Computed values

formula, symmetry, system, lab value, functional, mean atomic volume [Å³/atom]
trigonal Ge11C, P3m1, -, -, LDA, 20.6
orthorhombic chromium monoboride, Cmcm, +1% strain applied along the [010] axis, unstrained CrB (Cmcm): volume 8.50 Å³/atom (diffraction), PBEsol, 8.2
6R-calcium digermanide, R-3m, -, -, PBE, 24.0
tetragonal Ni2SeO, P4/mmm, -, -, PET-OMat-S (machine-learned potential), 13.8
tetragonal CoCu5, P4/mmm, -, -, MACE-MPA-0 (machine-learned potential), 11.9
trigonal SnGe2SeTe2, P3m1, -, -, MACE-MPA-0 (machine-learned potential), 28.7
Ti4GeSi7, C2, -, -, PET-OMAD-S (machine-learned potential), 14.0
monoclinic VSn3S8, P2/m, -1.5% strain applied along the [100] axis, -, PBE+D3(BJ), 21.0
rhombohedral CoNi4Si10, R-3m, -1% strain applied along the [0001] axis, -, PBEsol, 12.8
orthorhombic YSc4N5, Immm, -1.6% (001) biaxial strain, -, PBEsol, 11.5
rhombohedral PbZnSe2, R3m, under an applied pressure of 4.5 GPa, -, PET-MAD-S 1.6 (machine-learned potential), 27.0
orthorhombic Fe2PtNi5, Pmmm, -1.2% (100) biaxial strain, -, EAM (force field), 11.2
tetragonal Fe2CoPd, P4/mmm, -, -, EAM (force field), 12.5
cubic copper nitride, Pm-3m, -, volume 13.87 Å³/atom (diffraction), PBEsol, 13.6
orthorhombic NbW, Cmmm, -, -, PW91, 17.0
orthorhombic ordered Sn0.5Ge0.5O2, Cmmm, -1.5% (010) biaxial strain, -, PBE, 10.9
BaCaSn2O6, Amm2, -, -, revPBE, 14.7
cubic niobium-germanium, Pm-3m, -, Nb3Ge (Pm-3n): volume 17.25 Å³/atom (diffraction), SCAN, 17.2
PtPdSnSi, Pmc21, -1.5% biaxial strain in the (010) plane, -, PBEsol, 17.0
rhombohedral ordered Sn0.2Si0.8C, R3m, +4.5% (0001) biaxial strain, -, GFN1-xTB (tight binding), 12.5
CuBi2O6, P42/mnm, -, -, r2SCAN, 12.7
rhombohedral Cd5ZnS6, R3, -, -, MACE-MPA-0 (machine-learned potential), 25.1
Rh2O3(II)-type indium oxide, -, -, In2O3 (R-3c): volume 12.61 Å³/atom (diffraction), PBE, 12.8
4H-zinc selenide, -, +3.6% (0001) biaxial strain, unstrained ZnSe (F-43m): volume 22.55 Å³/atom (diffraction), PBEsol, 23.5